First-principles data

PbAg2SiSTe3 (Cm) by GGA-PBEsol → volume per atom 28 Å³ per atom
LaNbS4 (P2/c) by GGA-PBEsol → volume per atom 23 Å³ per atom
ScHf$_3$Zr$_2$ (#189) by SevenNet-l3i5 (machine-learned potential) → volume per atom 23 Å³ per atom
body-centered cubic Li, +2.4% strain applied along the [001] axis by MEAM (force field) → volume per atom 22 Å³ per atom; vs measured: unstrained Li (Im-3m): volume 21.63 Å³/atom (293 K, diffraction)
In$_2$Al$_4$P$_3$As$_3$ (#156) by GFN1-xTB (tight binding) → volume per atom 23 Å³ per atom
Ag2AuIn (P4/mmm) by SCAN+rVV10 → volume per atom 18 Å³ per atom
BeCd$_3$S$_4$ (#121) by N12 → volume per atom 21 Å³ per atom
loellingite FeAs$_2$ by PET-OMAD-S (machine-learned potential) → volume per atom 15 Å³ per atom; vs measured: volume 15.23 Å³/atom (diffraction)